When ScRh₂NiB (P4/mmm) (ε_biax = -1.5% in the (110) plane) is calculated with r²SCAN (remark: without LO-TO splitting), the top optical phonon is 662 cm⁻¹.
As measured, unstrained InP (zincblende, F-43m) has a highest zone-centre phonon of 308.2 cm⁻¹ (4.2 K, quoted from earlier work). We ran DFT-LDA on WZ InP (uniaxial strain ∥ [112̄0]: -2.4%) (remark: without LO-TO splitting) and found that its top optical phonon is 339 cm⁻¹.